First-principles data

formula & symmetry & system & observed & method & remark & result \\
\hline
zinc-blende aluminum nitride & - & - & AlN (F-43m): smallest direct gap 5.93 eV (film, spectroscopic ellipsometry) & DFT-PBE & - & computed min. direct gap 3.941 eV \\
HfZr$_{2}$WC$_{4}$ & Cm & - & - & PET-OMAD-S (machine-learned potential) & - & formation energy from the elements -0.76 eV atom⁻¹ \\
ordered MgSn$_{0.5}$Ge$_{0.5}$O$_{3}$ & R3 & uniaxial strain ε = +2% along [11$\bar{2}$0] & - & SevenNet-0 (machine-learned potential) & - & E$_{strained}$ − E$_{unstrained}$ 2.896 meV/atom; longitudinal stress in uniaxial tension (+) or compression (−) 4.308 GPa \\
ordered Hf$_{0.5}$Zr$_{0.5}$SnSe$_{4}$ & - & nanosheet, uniaxial ε = -1.2% along the shortest lattice translation & - & optB88-vdW & doubtful & E$_{strained}$ − E$_{unstrained}$ 1.283 meV/atom \\
CoNi$_{7}$SiGe$_{7}$ & Cm & (100) biaxial strain, ε = +0.75% & - & DFT-PBEsol & - & maximum first-shell bond length around nickel 2.851 angstrom; relative change in the (100) interplanar spacing -0.843 % \\
Ca$_{3}$Zn$_{4}$As$_{4}$ & Immm & pressure: 10 GPa & - & MACE-MPA-0 (machine-learned potential) & - & average volume per atom 18.7 Å³/atom \\
KGdMo2O6 & P4/mmm & - & - & PET-OMat-S (machine-learned potential) & - & stiffness matrix element C44 52.01 GPa \\
FePtNi$_{2}$ & Pmm2 & uniaxial strain ε = +0.75% along [100] & - & DFT-PBEsol & - & computed VBM–CBM gap 0.00 eV \\
Al$_{3}$P$_{2}$As & P3m1 & +3.38% [11$\bar{2}$0]/[1$\bar{1}$00] shear strain & - & DFT (LDA) & - & effective mass of electrons 0.32 m_0 \\
K3NbO8 & I-42m & -2% biaxial strain in the (110) plane & - & DFT-PBEsol & - & effective mass of electrons 2.13 m_0 \\
NaNbWO6 & Imma & - & - & HSE06@PBE & - & computed VBM–CBM gap 4.61 eV \\
ZnSiN$_{2}$ (zinc silicon nitride) & P3m1 & (0001) biaxial strain, ε = +2.4% & - & DFT-PBE & - & lowest optical phonon frequency at Γ (imaginary shown as negative) 166.9 cm-1 \\
Ti$_{2}$Ga & P6$_{3}$/mmc & - & volume 16.15 Å³/atom (diffraction) & DFT-PBE & - & average volume per atom 16.2 Å³/atom \\
ordered Hf$_{0.4}$Zr$_{0.4}$Ti$_{0.2}$N & I4mm & - & - & PET-OMAD-S (machine-learned potential) & without LO-TO splitting & top zone-centre optical mode 636 cm-1 \\
HgZn$_{2}$STe$_{2}$ & P3m1 & - & - & DFT (r2SCAN) & - & computed VBM–CBM gap 0.00 eV \\
ordered ZnS$_{0.75}$Se$_{0.25}$ & P3m1 & - & - & DFT (LDA) & - & effective mass of electrons 0.15 m_0 \\
Mg3GeO4 & Cm & - & - & DFT (LDA) & doubtful & hole effective mass (harmonic mean over directions) 1.968 m_0 \\
zinc-blende InP & F-43m & -3% uniaxial strain along [110] & unstrained InP (zincblende, F-43m): highest zone-centre phonon 308.2 cm⁻¹ (4.2 K, quoted from earlier work) & Vashishta (force field) & without LO-TO splitting & top zone-centre optical mode 329 cm-1 \\
PtCo3SnS2 & R-3m & - & - & PET-OMat-S (machine-learned potential) & - & lowest optical phonon frequency at Γ (imaginary shown as negative) -48.72 cm-1 \\
Cd$_{3}$B$_{2}$Sn$_{3}$C$_{2}$ & P$\bar{6}$m2 & ε$_{biax}$ = +1.6% in the (0001) plane, all other strains zero & - & DFT-PBE & doubtful & average DOS within approximately ±0.2 eV of the Fermi level 0.240 states/eV per atom; E$_{strained}$ − E$_{unstrained}$ 5.757 meV/atom \\
Ta$_{2}$S$_{5}$ & C2/m & - & - & hybrid DFT (HSE06) & - & computed min. direct gap 0.666 eV \\
Ta3Nb3Pb2 & R32 & - & - & MACE-MPA-0 (machine-learned potential) & without LO-TO splitting & top zone-centre optical mode 136 cm-1 \\
CdZnSiO$_{4}$ & Imma & - & - & WC & - & formation energy from the elements -1.79 eV atom⁻¹ \\
AgO$_{4}$I & I$\bar{4}$2m & (001) biaxial strain, ε = -1% & - & PBE+D3(BJ) & - & relative change in the (001) interplanar spacing 1.262 % \\
Hf2W2N5 & C2/m & +4.5% biaxial strain in the (001) plane, other dimensions held & - & DFT (LDA) & - & average nearest-neighbour interatomic distance 2.120 angstrom; shortest N–X distance (X in the first shell) 2.023 angstrom; maximum first-shell bond length around nitrogen 2.357 angstrom \\
MgEuLaCu$_{11}$ & Pmc2$_{1}$ & - & - & PBE+U & - & total magnetic moment per atom 0.51 μB/atom \\
Mo4SSe7 & Cm & - & - & PET-OMat-S+D3(BJ) (machine-learned potential) & - & average volume per atom 19.5 Å³/atom \\
Hf$_{2}$TiO$_{6}$ & P$\bar{3}$m1 & - & - & DFT-PBEsol & - & effective mass of electrons 1.81 m_0 \\
ordered Hf$_{0.75}$Zr$_{0.25}$O$_{2}$ & I$\bar{4}$2m & (100) biaxial strain, ε = -1.2% & - & PET-OMAD-S (machine-learned potential) & - & average volume per atom 10.7 Å³/atom \\
Be2Zn2STe3 & Cm & - & - & PBEsol+U & - & computed VBM–CBM gap 1.44 eV \\
Ru$_{2}$IrNi & P2/m & pressure: 10 GPa & - & DFT-PBEsol & - & maximum first-shell bond length around nickel 2.629 angstrom; volumetric change -2.832 % \\
LiLa4CuO8 & Cmmm & - & - & MS2 & - & computed min. direct gap 1.437 eV \\